compound  symmetry  case  experiment  theory  remark  result
strontium cadmium germanide SrCd2Ge2  I4/mmm  -  -  PET-OMAD-S (machine-learned potential)  -  Hill shear modulus 17.36 GPa; Hill-averaged Young's modulus 46.63 GPa; elastic modulus C11 83.17 GPa; elastic modulus C12 22.68 GPa; elastic modulus C13 41.68 GPa; elastic modulus C33 68.02 GPa
potassium yttrium telluride KYTe2  R-3m  -  -  r²SCAN  -  calculated Eg^dir 2.535 eV
zinc-blende AlP  F-43m  at 4.5 GPa  AlP (zincblende, F-43m) at ambient pressure: smallest direct gap 3.62 eV (298 K)  PBE+D3  -  calculated Eg^dir 3.669 eV
ordered Hf0.5Ti0.5O2  I41/amd  -  HfTiO4 (orthorhombic alpha-PbO2 type, disordered, Pbcn): formation enthalpy -2034 kJ/mol (powder, 298 K, oxide-melt solution calorimetry with tabulated oxide enthalpies)  PBEsol  -  formation enthalpy -3.31 eV per atom
D022 niobium trialuminide  -  at 5 GPa  -  PBEsol  doubtful  phonon contribution to the basal-plane electrical resistivity at 300 K 18.75 micro-ohm cm; phonon contribution to the c-axis resistivity at 300 K 16.20 micro-ohm cm; electron-phonon coupling parameter 0.052; electronic mean free path ℓ at 300 K 50.76 nm
GaAlN2  P4/mmm  +2.4% biaxial strain in the (001) plane  -  PET-OMat-S (machine-learned potential)  -  E_strain 10.64 meV atom⁻¹; direction-averaged in-plane stress σip (positive for tension) 7.431 GPa
ordered Zn0.5Cd0.5Se  P-4m2  -  Zn0.5Cd0.5Se (alloy, F-43m): band gap 2.1 eV (experimental value quoted from Adachi's 2009 compilation)  HSE06@PBE  -  calculated band gap 1.71 eV
antifluorite rubidium selenide  -  at 2 GPa  -  PBEsol+D3+SOC  -  calculated band gap 1.90 eV
indium aluminum arsenide InAl2As3  P3m1  on the lattice of InAl2Sb3  -  HSE06  -  calculated Eg^dir 0.198 eV
Ir-Pd compound IrPd  P4/mmm  -  -  PBEsol  -  longitudinal wave velocity of the polycrystalline aggregate 5.206 km s⁻¹; aggregate shear-wave velocity VS 2.767 km s⁻¹; elastic Debye temperature θD 379.8 K
germanium dioxide (GeO2)  P42/mnm  on the lattice of OsO2  -  PBEsol  -  lowest Γ-point phonon frequency excluding acoustic modes (imaginary reported as negative) 130.2 cm^-1
rock-salt titanium nitride  Fm-3m  -  plasma energy 7 eV  PBEsol  -  D(E) averaged from about 0.4 eV below to about 0.4 eV above EF 0.402 states/eV per atom; isotropically averaged Drude plasma energy 7.925 eV; ρ × λ (directional average) 5.929 10⁻¹⁶ Ω m²
Co-Cu-Ag compound CoCuAg2  Fm-3m  -  -  EAM (force field)  -  lowest Γ-point phonon frequency excluding acoustic modes (imaginary reported as negative) 145.0 cm^-1
L10 PdPt  -  -  -  SevenNet-l3i5 (machine-learned potential)  -  enthalpy of mixing ΔH_mix with respect to pure Fm-3m palladium and Fm-3m platinum -39.91 meV atom⁻¹
α-aluminum  -  +0.5% uniaxial strain along [110]  unstrained Al (Fm-3m): plasma energy 14.98 eV, product of resistivity and mean free path 7.6 10⁻¹⁶ Ω m² (single crystal, by Fuchs' model, residual resistivity against thickness)  RPBE  -  D(E) averaged from about 0.2 eV below to about 0.2 eV above EF 0.394 states/eV per atom; Fermi-surface average of vF 14.92 10⁵ m/s; isotropically averaged Drude plasma energy 12.38 eV; ρ × λ (directional average) 5.064 10⁻¹⁶ Ω m²; E_strain 0.192 meV atom⁻¹; stress along the uniaxial loading direction (positive for tension) 0.617 GPa
hcp magnesium  P63/mmc  -  C44 16.5 GPa (single crystal), Poisson's ratio 0.29 (hcp, polycrystal), longitudinal speed of sound 5.77 km/s (drawn, annealed), transverse speed of sound 3163 m/s, or 3.163 km/s (293 K), Debye temperature 330 K (average value)  PET-OMAD-S (machine-learned potential)  -  elastic modulus C44 18.29 GPa; Γ-point frequency of the computational cell's topmost phonon branch 250.6 cm^-1; VRH Poisson's ratio 0.266; longitudinal wave velocity of the polycrystalline aggregate 5.853 km s⁻¹; aggregate shear-wave velocity VS 3.303 km s⁻¹; elastic Debye temperature θD 388.0 K
Zn2SSe  P3m1  +1.6% biaxial strain in the (0001) plane, other dimensions held  -  HSE06@PBE  -  calculated band gap 2.55 eV
ZrPtGe  F-43m  -2% uniaxial strain along [110]  -  PBEsol on HSE06 bands + SOC  -  isotropic average of the electron mobility at T = 300 K 63.97 cm2/V·s; electron mobility μe in the loading direction at T = 300 K 56.55 cm2/V·s; mean electron mobility transverse to the applied stress at 300 K 67.68 cm2/V·s; isotropically averaged hole mobility (T = 300 K) 319.4 cm2/V·s; hole mobility along the stress direction at 300 K 522.2 cm2/V·s; mean hole mobility transverse to the applied stress at 300 K 218.0 cm2/V·s
aluminum sulfide (Al2S3)  Cc  on the lattice of Ga2S3  unstrained Al2S3 (P61): band gap 4.1 eV  PBE  -  calculated band gap 2.69 eV
calcium chloride (CaCl2)  Fm-3m  -  CaCl2 (Pnnm): volume 28.09 Å³/atom (diffraction)  PBE+D3(BJ)  -  mean atomic volume 24.6 Å³ per atom
δ-hafnium nitride  -  -  HfN (Fm-3m): plasma energy 8.09 eV (film, 295 K, Drude-Lorentz fit to published optical spectra)  r²SCAN  -  D(E) averaged from about 0.4 eV below to about 0.4 eV above EF 0.292 states/eV per atom; isotropically averaged Drude plasma energy 9.344 eV; ρ × λ (directional average) 6.581 10⁻¹⁶ Ω m²
magnesium oxide (MgO)  Fm-3m  at 1.5 GPa  MgO (rocksalt, Fm-3m) at ambient pressure: highest zone-centre phonon 396 cm⁻¹ (single crystal, 300 K, infrared spectroscopic ellipsometry)  PBE  without LO-TO splitting  top zone-centre optical mode 383 cm^-1
diamond cubic silicon  -  at 6 GPa  Si (cubic diamond, Fd-3m) at ambient pressure: bulk modulus 98 GPa (298 K)  PET-OMAD-S (machine-learned potential)  -  bulk elastic modulus 113 GPa
AlBP2  R3m  -2% uniaxial strain along [11-20]  -  HSE06  -  calculated Eg^dir 2.248 eV